ScP (Fm-3m): theory against experiment

Lattice constant a. In the lab it is 5.309 Å (NaCl type, 298 K), 5.312 Å (NaCl type) and 5.313 Å (NaCl type, powder). Calculations give 5.208 Å with LDA.

Volume. Experiment gives 18.74 Å³/atom (diffraction). Calculations give 18.83 Å³/atom with PET-OMat-S (machine-learned potential), 17.66 Å³/atom with LDA and 18.86 Å³/atom with r2SCAN.

Density. Measurements give 3.365 g/cm³ (NaCl type, powder, x-ray density). Calculations give 3.57 g/cm³ with LDA.